When MgCdZn2O4 in I-4m2 (+3% biaxial strain in the (001) plane, other dimensions held) is calculated with M06-2X, the calculated min. direct gap is 6.771 eV.

We ran WC on rhombohedral potassium niobium oxide in R3m ((11-20)-plane biaxial strain: +0.8%) and found that its calculated min. direct gap is 3.224 eV.

We ran mBEEF on rock-salt strontium selenide in Fm-3m ((001)-plane biaxial strain: -1.2%) and found that its calculated min. direct gap is 3.570 eV. In experiments on unstrained SrSe (NaCl type, Fm-3m), the smallest direct gap is 4.47 eV (single crystal, 2 K, direct gap at X point).

We ran HSE12s on ZrBi2SrO6 in R3 (external pressure of 6 GPa) and found that its calculated min. direct gap is 4.282 eV.

When SnSi7 in P-4m2 (+1% biaxial strain in the (001) plane, other dimensions held) is calculated with r2SCAN, the calculated min. direct gap is 0.534 eV.

When LiLaNCl in R3m is calculated with MGGAC, the calculated min. direct gap is 2.896 eV.

When Ga4Se3S5 in P1 (+2.4% (001) biaxial strain, out-of-plane dimension fixed) is calculated with HSE06, the calculated min. direct gap is 1.892 eV.

When AlGa3N4 in P3m1 ((0001)-plane biaxial strain: -2.4%) is calculated with HSE06, the calculated min. direct gap is 3.735 eV. In experiments on AlGa3N4 (alloy, P63mc), the band gap is 3.95 eV (film, 106 nm, 300 K, spectroscopic ellipsometry).

When CuInTe2 (copper indium telluride) in I-42d is calculated with GLLB-SC, the calculated min. direct gap is 0.703 eV. In the lab, it shows a band gap of 0.97 eV (chalcopyrite, single crystal, 1.1e+17 carriers per cm³, 300 K, n-type, annealed in In, optical absorption).

We ran evGW@r2SCAN on WSc2N4 in Fddd and found that its calculated min. direct gap is 1.896 eV.

When BiAgSrBa in F-43m is calculated with SCAN, the calculated min. direct gap is 0.615 eV.

We ran HSE06 on NbSrNO2 in Ima2 and found that its calculated min. direct gap is 2.782 eV. In experiments on NbSrNO2 (alloy, I4/mcm), the band gap is 1.9 eV (optical absorption edge).

When GaBNP in P3m1 (external pressure of 4 GPa) is calculated with r2SCAN+D3(BJ), the calculated min. direct gap is 0.852 eV.

When Cu4Cs4Te3Se in Cm (-1.5% axial strain in the [100] direction) is calculated with HSE06, the calculated min. direct gap is 2.584 eV.

When SnSc2PbO6 in R3 is calculated with B1WC, the calculated min. direct gap is 3.567 eV.

When RbPBr6 in C2/m is calculated with HSE12, the calculated min. direct gap is 2.131 eV and the direction-averaged hole mass mh (harmonic mean) is 1.054 mₑ.

We ran r2SCAN on GaCuC4N4 in P-43m (-0.75% axial strain in the [111] direction) and found that its calculated min. direct gap is 3.440 eV.

We ran r2SCAN+rVV10 on In4TeSe2S in Cm ((100)-plane biaxial strain: -4.5%) and found that its calculated min. direct gap is 1.287 eV.

When zinc-blende boron phosphide in F-43m is calculated with BLYP, the calculated min. direct gap is 3.491 eV. In the lab, BP (F-43m) shows a smallest direct gap of 4.25 eV (film, photo- and electroreflectance).

When AlSiCN in P3m1 is calculated with PBEsol, the calculated min. direct gap is 4.098 eV.

We ran HSE06 on Pb2RbCsF6 in Pm and found that its calculated min. direct gap is 5.316 eV.

When CaSO4 (calcium sulphate) in Pmn21 is calculated with r2SCANh, the calculated min. direct gap is 8.099 eV.

When SnTi2GeO8 in Cmmm is calculated with HSE06, the calculated min. direct gap is 3.143 eV.

When InGaK2O4 in P2/m is calculated with HSE06, the calculated min. direct gap is 4.212 eV.

When SbSeBr in P3m1 is calculated with HSE06+D3(BJ), the calculated min. direct gap is 1.285 eV.

We ran HSE06 on α-bismuth(III) oxide in P21/c ((001)-plane biaxial strain: +1.6%) and found that its calculated min. direct gap is 3.618 eV. In the lab, unstrained Bi2O3 (β, tetragonal, P-421c) shows a band gap of 2.58 eV.

We ran LDA on SrH2 (strontium hydride) in Pnma (constrained to the CaH2 lattice) and found that its calculated min. direct gap is 3.475 eV.

We ran HSE06 on In2Zn2CdO6 in R3m ((11-20)-plane biaxial strain: -3%) and found that its calculated min. direct gap is 2.124 eV and its average in-plane stress (tensile positive) is -5.217 GPa.

We ran HSE06 on CoAs2 (cobalt diarsenide) in P21/c (+0.5% axial strain in the [010] direction) and found that its calculated min. direct gap is 0.382 eV. Experiment gives unstrained CoAs2 (P21/c) a band gap of 0.35 eV (thermal gap, approximate).

When SnBeLi2S4 in I-4 is calculated with HSE06, the calculated min. direct gap is 3.697 eV.

We ran HSE06 on HfBaSb2O8 in C2/m and found that its calculated min. direct gap is 4.414 eV.

We ran OFR2 on Zn3BeTe4 in P-4m2 ((100)-plane biaxial strain: -2.4%) and found that its calculated min. direct gap is 1.706 eV.